crystal  space group  functional  result  experiment
anti-K2NiF4-type Ca₄Bi₂O  -  DFT-LDA  Hill-averaged shear modulus GH 35.71 GPa; E_Hill 87.42 GPa; elastic stiffness c11 111.0 GPa; elastic stiffness c12 25.68 GPa; elastic stiffness c13 26.67 GPa  -
trigonal MgHgZnTe₃  P3m1, no. 156  PET-OMAD-S (machine-learned potential)  Hill-averaged shear modulus GH 13.20 GPa; E_Hill 35.68 GPa; elastic stiffness c11 59.69 GPa; elastic stiffness c12 30.34 GPa; elastic stiffness c13 27.14 GPa; elastic stiffness c33 72.67 GPa  -
orthorhombic TiVW₂N₂  C222₁, no. 20  PET-OMat-S (machine-learned potential)  Hill-averaged shear modulus GH 76.93 GPa; E_Hill 205.9 GPa; max. Γ phonon freq. (computed cell) 699.2 1/cm; ΔE vs. Imm2 order -0.944 meV per atom; Hill-averaged Poisson ratio 0.338; aggregate compressional wave velocity VP 5.229 km s⁻¹  -
wurtzite InN  -  PET-MAD-S 1.6 (machine-learned potential)  Hill-averaged shear modulus GH 54.56 GPa; E_Hill 144.8 GPa; elastic stiffness c11 220.6 GPa; elastic stiffness c12 111.5 GPa; elastic stiffness c13 91.57 GPa; elastic stiffness c33 223.9 GPa  C12 = 104 GPa (298 K); InN (P63mc): C11 = 225 GPa (film, grazing-incidence inelastic x-ray scattering), C13 = 108 GPa (film, grazing-incidence inelastic x-ray scattering), C33 = 265 GPa (film, grazing-incidence inelastic x-ray scattering)